DFT-r2SCAN run on LiLuCl4 [I41/a], +2.4% biaxial strain in the (100) plane finished: computed direct band gap = 5.308 eV
DFT-HSE06 run on Pd4ZrV2Ge2Si2 [Immm, No. 71], on the lattice of Hf2ZrPd4Ge2Si2 finished: computed bandgap energy = 0.00 eV
AM05 run on InRh2Mn [P4/mmm, No. 123], +2% biaxial strain in the (001) plane, other dimensions held finished: density of states N(E) averaged over approximately EF ± 0.2 eV = 0.732 states/eV per atom, Fermi-surface average of vF = 2.463 10⁵ m/s, spin polarization ratio near the Fermi energy = 63.27 %, maximum local spin moment = 3.729 μ_B
DFT-HSE06 run on MgAgScSe3 [Cm], on the lattice of MgAgGaSe3 finished: computed bandgap energy = 2.58 eV
DFT-r2SCAN run on Au2GaAsSe4 [I-4] finished: electron band mass = 0.28 m_0
rVV10 run on C4H12Ge [Pnma, No. 62] finished: electron band mass = 0.53 m_0
DFT-r2SCAN run on ordered Rb1.5K0.5CaPb [Pm, No. 6], +0.5% biaxial strain in the (100) plane finished: unit cell dimension a = 7.467 Å, b-axis lattice constant = 7.541 Å, lattice constant c = 7.627 Å, mass density = 3.126 g/cc, mean NN distance = 3.542 Å, shortest Rb nearest-neighbour distance = 3.944 Å
rMS-RPBEl run on AlFe4U [F-43m, No. 216] (remark: doubtful) finished: average volume per atom = 13.6 A^3/atom
PET-MAD-S 1.6 (machine-learned potential) run on Ga2V6C [I4/mmm, No. 139] (remark: without LO-TO splitting) finished: maximum zone-center phonon frequency (no LO-TO splitting) = 730 cm^-1
DFT-r2SCAN run on ordered Sn0.375Ge0.25Si0.375 [P3m1, No. 156], at 1 GPa finished: density of states N(E) averaged over approximately EF ± 0.2 eV = 0.148 states/eV per atom
DFT-PBEsol run on Sn2Pb2ZnTe5 [R3m, No. 160] finished: average volume per atom = 30.2 A^3/atom
PET-OMAD-S+D3(BJ) (machine-learned potential) run on Zn2BeSe2Te [P3m1, No. 156], +1.5% biaxial strain in the (10-10) plane finished: average volume per atom = 21.9 A^3/atom
DFT-r2SCAN run on TaRh2 [I41/amd] finished: mass density = 14.32 g/cc, mean NN distance = 2.688 Å, unit cell dimension a = 3.859 Å, lattice constant c = 24.10 Å, d_min(Rh–any atom) = 2.666 Å
r2SCAN+D3(BJ) run on C28H24N2O4Te4 [P-1, No. 2] (remark: doubtful) finished: hole effective mass (harmonic mean over directions) = 2.074 m_0
DFT-PBEsol run on CoIr5 [Amm2, No. 38], spins up-up-down-down finished: density of states N(E) averaged over approximately EF ± 0.4 eV = 1.291 states/eV per atom, maximum local spin moment = 1.100 μ_B
DFT-PBEsol run on ordered In0.25Ga0.75N [R3m, No. 160] finished: computed direct band gap = 0.554 eV; vs expt.: In0.25Ga0.75N (alloy, P63mc): band gap = 2.55 eV (film, 105 nm, 295 K, optical transmission)